Calculated properties

MnPd2Cl6 (P-31m)
functional: r²SCAN+U+rVV10
calculated band gap: 1.28 eV

O6 Rh2 Sb1 Tl1 (R3̄)
functional: r²SCAN+rVV10
volume: 16.0 Å³ per atom

WMoTe4 (Pmma)
functional: HSE06 hybrid DFT
calculated band gap: 1.23 eV

Br2 Te2 W3 (R3)
functional: r²SCAN+D4
energy of formation: -0.12 eV per atom

Li2PdSe2 (Immm)
functional: r2SCAN meta-GGA
density: 4.83 g/cm³
energy above competing phases: 135 meV/atom
cohesive energy: 3.34 eV/atom

Be2 Fe1 P2 (P3̄m1)
functional: DFT (PBE)
energy of formation: -0.13 eV per atom

Tl2VF6 (C2/m)
functional: r²SCAN+U
volume: 15.9 Å³ per atom

Na2 Pt1 (I4/mcm)
functional: DFT (PBE)
net moment: 0.00 μB per atom

gurimite (barium orthovanadate)
functional: r²SCAN+U
net moment: 0.00 μB per atom

Cs1 Ga1 O2 (I4̄2d)
functional: DFT (PBEsol)
net moment: 0.00 μB per atom

Be3 N5 Re1 Zn1 (Cc)
functional: r²SCAN+rVV10
energy of formation: -0.64 eV per atom

B3 Re1 Ru2 (I4₁md)
functional: r2SCAN meta-GGA
shear modulus: 200 GPa
Young's modulus: 500 GPa

Pt2C2O2Cl3 (P-1)
functional: r²SCAN+D4
calculated band gap: 2.46 eV

Co4 S5 Zn1 (Cmc2₁)
functional: r²SCAN+rVV10
volume: 18.2 Å³ per atom

Be1 F1 H1 (Pmna)
functional: r²SCAN+rVV10
density: 1.41 g/cm³
energy above competing phases: 86 meV/atom
cohesive energy: 4.08 eV/atom

Al1 Gd1 Li1 Sc1 (F4̄3m)
functional: r2SCAN meta-GGA
largest atomic moment: 7.33 μB
magnetisation: 0.00 T
size of the spin polarisation at Fermi level: 0.0 %
lead of parallel spins over the best other order: -33.3 meV per magnetic atom

Ce2 O2 Sb1 (I4/mmm)
functional: r2SCAN meta-GGA
calculated band gap: 0.00 eV

Tl2AgAuS2 (P-1)
functional: optB86b-vdW
net moment: 0.00 μB per atom

C3 Co2 Cu1 N3 (Cmc2₁)
functional: r2SCAN meta-GGA
remark: the magnetic order is undecided
net moment: 0.00 μB per atom

Cr3 Li1 O6 (R3)
functional: r²SCAN+U
volume: 9.3 Å³ per atom

scheelite calcium tungstate
functional: r²SCAN+U
density: 6.14 g/cm³
energy above competing phases: -127 meV/atom
experiment: density 6.1 g/cm³ (scheelite, single crystal)

K1 Mn1 Sc1 Se3 (Cmcm)
functional: r²SCAN+rVV10
density: 4.13 g/cm³
energy above competing phases: 16 meV/atom
cohesive energy: 4.34 eV/atom

GaAlO3 (R3c)
functional: DFT (PBE)
bulk modulus: 214 GPa

Bi7 Cd4 Sn1 (P2)
functional: r2SCAN meta-GGA
volume: 33.0 Å³ per atom

Ac1 Hf1 O6 Ta1 (P312)
functional: r2SCAN meta-GGA
density: 8.41 g/cm³
cohesive energy: 7.47 eV/atom

Ba2 Fe1 Mn1 O6 (R3̄m), transition: Curie
functional: r²SCAN+U fit to orders, Monte Carlo
Curie temperature by the fit to orders: 79 K

rock-salt europium monoxide
functional: r²SCAN+U, with Eu²⁺ and U = 5 eV
position of the lowest empty 4f level by r2SCAN+U: 12.5 eV
position of the highest filled 4f level by r2SCAN+U: 2.3 eV

La1 Pd2 (Fd3̄m)
functional: DFT (PBE)
net moment: 0.00 μB per atom

Cs1 Na1 Te1 (P4/nmm)
functional: r2SCAN meta-GGA
electronic permittivity by r2SCAN: 3.97

aluminum selenide (Al₂Se₃) (P2₁)
functional: HSEsol
volume: 24.4 Å³ per atom
experiment: Al2Se3 (Cc): volume 24.63 Å³/atom (diffraction)

Hf2 Re1 (P6₃/mmc)
functional: DFT (PBE)
energy of formation: 0.10 eV per atom

La1 N1 O4 Th2 (Cm)
functional: r2SCAN meta-GGA
calculated band gap: 2.13 eV